Computed values

SrCaTi2O6 in Imm2 was studied in HSE06+BSE, where its binding energy Eb of the lowest-energy direct exciton equals 0.425 eV and its n_BSE(589 nm) equals 2.444.
Within TASK, Mg2CoAl3 in P6_3/mmc is found to have a DOS near EF (about ±0.4 eV) of 0.467 states/eV per atom.
Within AM05, CoNi3Al2 in P2/m is found to have a DOS near EF (about ±0.2 eV) of 0.910 states/eV per atom, a near-EF spin polarization of -39.97 % and a largest atomic spin magnetic moment of 1.390 μB.
As measured, In2O3 (R-3c) has a volume of 12.61 Å³/atom (diffraction). In2O3 in P-421c was studied in DFT (PBEsol), where its atomic volume equals 15.3 Å³ per atom.
Within HISS, SrIrNi in Imma is found to have an atomic volume of 17.7 Å³ per atom.
Within r2SCAN meta-GGA, HfZn2Ge in P4/mmm is found to have a heat of formation of -0.31 eV/atom.
Sc2SSe2 in Immm ((001) in-plane biaxial strain of +3%) was studied in DFT (PBEsol), where its elastic strain energy equals 18.21 meV per atom and its direction-averaged in-plane stress σip (positive for tension) equals 4.296 GPa.
AlPS4 in I-4 ((001) in-plane biaxial strain of +0.5%) was studied in DFT (PBEsol), where its theoretical Eg equals 2.10 eV.